DFT (PBEsol) run on AgIn2H7 (silver indium hydride) [R-3m] finished: ΔHf = 0.47 eV per atom
BLYP run on RuCo4Ni3 intermetallic [Pmm2] (remark: doubtful: it includes the strain energy of another functional's geometry) finished: ΔHf = 0.13 eV per atom
r2SCAN+D3(BJ) run on NbS2Se6W3 [P-6m2] (remark: doubtful: it includes the strain energy of another functional's geometry) finished: ΔHf = -0.78 eV per atom
PET-OMAD-S (machine-learned potential) run on Al8P3Sb5 [P3m1] finished: ΔHf = -0.22 eV per atom
PET-MAD-S 1.6 (machine-learned potential) run on Pd5AuSb (palladium gold antimonide) [P4/mmm] finished: ΔHf = -0.25 eV per atom
optB88-vdW run on Hf5MoRu4 intermetallic [P4/mmm] finished: ΔHf = -0.66 eV per atom
TM run on Y2SnC (yttrium tin carbide) [P6_3/mmc] (remark: doubtful: it includes the strain energy of another functional's geometry) finished: ΔHf = -0.67 eV per atom
DFT (PBEsol) run on In3Al2BP6 [P3m1] finished: ΔHf = -0.15 eV per atom
SG4 run on Al5GaPBi2Sb3 [Cm] finished: ΔHf = 0.00 eV per atom
PET-OMAD-S (machine-learned potential) run on SrMgSn2Se4 (strontium magnesium tin selenide) [Imma], Imma-ordered, unlike-pair fraction 62% finished: ΔHf = -1.01 eV per atom
DFT (PBEsol) run on CoSn2 (cobalt distannide) [I4/mcm] finished: ΔHf = -0.12 eV per atom
rev-vdW-DF2 run on TeBiCl [P3m1] finished: ΔHf = -0.65 eV per atom; vs observed: TeBiCl (P63mc): formation enthalpy = -165.2 kJ/mol (298 K, from decomposition vapour pressure data)
SCAN+rVV10 run on CoAlCl6 (cobalt aluminum chloride) [C2/c] (remark: doubtful: it includes the strain energy of another functional's geometry) finished: ΔHf = -1.43 eV per atom
MACE-MPA-0 (machine-learned potential) run on Ni2PdPtSi4Zr4 [Pm] finished: ΔHf = -0.80 eV per atom
rVV10 run on HITeZr [R3m] finished: ΔHf = -0.93 eV per atom
AM05 run on Pd4InSn2Sb (palladium indium tin antimonide) [Pmm2] (remark: doubtful: it includes the strain energy of another functional's geometry) finished: ΔHf = -0.48 eV per atom